First-principles data

DFT (PBEsol) run on V4NiGa (Cmmm) finished: Debye temperature Θ_D from the average sound velocity = 467.4 K
DFT (r2SCAN) run on Cs2CuAgO2 (Fmmm) finished: Debye temperature Θ_D from the average sound velocity = 154.6 K
DFT (r2SCAN) run on Hg4SeS3 (Cm) finished: Debye temperature Θ_D from the average sound velocity = 152.4 K
EAM (force field) run on CuAg4Al4 (I4/mmm) finished: Debye temperature Θ_D from the average sound velocity = 303.1 K
PET-OMat-S (machine-learned potential) run on ZrW2O8 (C2/m) finished: Debye temperature Θ_D from the average sound velocity = 276.0 K; vs observed: ZrW2O8 (P213): Debye temperature 311 K (calorimetric, low-temperature heat capacity)
hybrid DFT (HSE06) run on BeCd3Te2Se2 (Cmm2) finished: Debye temperature Θ_D from the average sound velocity = 209.1 K
PET-MAD-S 1.6 (machine-learned potential) run on In4AlAs2Sb3 (Imm2) finished: Debye temperature Θ_D from the average sound velocity = 225.6 K
PET-OMAD-S (machine-learned potential) run on Ir3Rh2Cu2 (Imm2) finished: Debye temperature Θ_D from the average sound velocity = 398.4 K